Computed values

At the DFT-LDA level, h-boron nitride (at 3 GPa) shows a calculated smallest direct gap of 3.080 eV. When BN (hexagonal (layered), P63/mmc) is measured, the smallest direct gap is 6.42 eV (film, 300 K, photocurrent excitation spectroscopy).

At the GW (G₀W₀@PBE) level, 6H-SiC [P63mc] (+1.6% biaxial strain in the (0001) plane) shows a calculated smallest direct gap of 4.035 eV. In the lab, unstrained SiC (cubic, F-43m) shows a smallest direct gap of 6.0 eV (300 K).

According to PBE0@PBE, Y$_{2}$Bi$_{2}$Se$_{3}$Te$_{3}$ [No. 8] (-3% biaxial strain in the (100) plane) has a calculated smallest direct gap of 2.145 eV.

At the r²SCAN level, wurtzite GaP [P63mc] shows a calculated smallest direct gap of 1.740 eV. Experiment gives GaP (P63mc) a band gap of 2.19 eV (nanostructure, film, 10 K, photoluminescence excitation).

According to BLYP, HfSiC$_{2}$ [No. 160] has a calculated smallest direct gap of 1.353 eV.

At the HSE level, CdZn$_{3}$Se$_{2}$Te$_{2}$ [No. 6] shows a calculated smallest direct gap of 1.568 eV.

According to DFT-LDA, NaLaPb$_{2}$O$_{6}$ [No. 121] has a calculated smallest direct gap of 0.172 eV.

At the WC level, SiGe$_{2}$N$_{4}$ [No. 122] (-1.5% biaxial strain in the (001) plane, other dimensions held) shows a calculated smallest direct gap of 2.822 eV.